Simulation summary

formula & symmetry & system & functional & average volume per atom [Å3/atom] & experimental value \\
\hline
W2Mo2Ni & P1 & - & PET-OMat-S (machine-learned potential) & 15 & - \\
Ti$_2$Sn$_3$S$_4$Se$_6$ & P3m1, trigonal & - & rev-vdW-DF2 & 23 & - \\
Cu$_3$AsSeS$_3$ & Aem2, orthorhombic & - & r2SCAN & 19 & - \\
La$_2$YScO$_6$ & P2$_1$/c, monoclinic & - & r2SCAN & 14 & - \\
Sc$_2$SeTe$_2$ & R$\bar{3}$m, rhombohedral & biaxially strained by +1.6% in the (0001) plane & LDA & 26 & - \\
Sr$_3$Al$_3$Ge$_2$TaO$_{14}$ & P321, trigonal & - & r2SCAN & 13 & - \\
Ba$_3$Cr$_2$O$_8$ & R$\bar{3}$m, rhombohedral & biaxially strained by +2.25% in the (10$\bar{1}$0) plane & SevenNet-0 (machine-learned potential) & 17 & unstrained Ba3Cr2O8 (R-3m): volume 15.68 Å³/atom (296 K, diffraction) \\
GaAl$_2$P$_3$ & Cc, monoclinic & uniaxial strain ∥ [100]: -2% & LDA & 20 & - \\
In$_4$NAs$_3$ & P3m1, trigonal & - & SevenNet-l3i5 (machine-learned potential) & 26 & - \\
Ga5Al3TeSe7 & P3m1 & - & PET-OMAD-S+D3(BJ) (machine-learned potential) & 24 & - \\
MgAgAlSe3 & Cm & -1% uniaxial strain along [010] & PBEsol & 25 & - \\
PbTiSe$_3$ & Pm$\bar{3}$m, cubic & - & PBEsol & 24 & - \\
In$_6$Al$_2$Sb$_3$As$_5$ & R3m, rhombohedral & under 2 GPa & SOGGA & 28 & - \\
CuTi$_2$Sb$_3$ & P$\bar{4}$m2, tetragonal & - & SCAN+rVV10 & 19 & volume 22.18 Å³/atom (diffraction) \\
BaSrAl$_4$S$_4$Se$_4$ & C222, orthorhombic & - & PBEsol & 26 & - \\
Sr$_2$HfPtO$_6$ & Fm$\bar{3}$m, cubic & - & WC & 13 & - \\
In$_2$Al$_4$P$_3$Sb$_3$ & P3m1, trigonal & - & PET-OMAD-S (machine-learned potential) & 26 & - \\
MgTl2HfTe4 & I-42m & - & TM & 32 & - \\
Ti$_3$TaC$_3$ & Cmcm, orthorhombic & - & PBEsol & 11 & - \\
L12 Fe$_3$Ge & - & biaxially strained by +2% in the (001) plane & MACE-MPA-0 (machine-learned potential) & 12 & unstrained Fe3Ge (P63/mmc): volume 12.21 Å³/atom (diffraction) \\
Hf$_5$N$_4$ & I4/m, tetragonal & - & PBEsol & 13 & - \\
C$_{12}$H$_{10}$Cl$_2$ZnN$_2$O$_4$ & P$\bar{1}$, triclinic & - & r2SCAN+D3(BJ) & 10 & - \\
ScAg$_5$As & P4/mmm, tetragonal & biaxially strained by +1% in the (001) plane & r2SCAN & 19 & - \\
tetragonal YLuAl2O6 & P4/mmm, tetragonal & - & OFR2 & 10 & - \\
InCuAl$_2$O$_4$ & P$\bar{6}$m2, hexagonal & uniaxial strain ∥ [11$\bar{2}$0]: -1.5% & PBEsol & 11 & - \\
Co$_3$Pd & P$\bar{6}$m2, hexagonal & - & EAM (force field) & 12 & - \\
CsLi$_2$Br$_3$ & P$\bar{4}$m2, tetragonal & - & AM05 & 31 & - \\
SrLaAgSTe$_2$ & Cmcm, orthorhombic & - & r2SCAN & 30 & - \\
Al$_2$TaC$_2$ & Immm, orthorhombic & under 4.5 GPa & HSE06 & 12 & - \\
ZrTiSe$_4$ & P2/m, monoclinic & - & rev-vdW-DF2 & 23 & volume 23.13 Å³/atom (diffraction) \\
FeNiPt$_6$ & I4/mmm, tetragonal & - & SevenNet-0 (machine-learned potential) & 15 & - \\
Fe$_3$Ni$_2$ & P$\bar{3}$m1, trigonal & - & MACE-MPA-0 (machine-learned potential) & 13 & - \\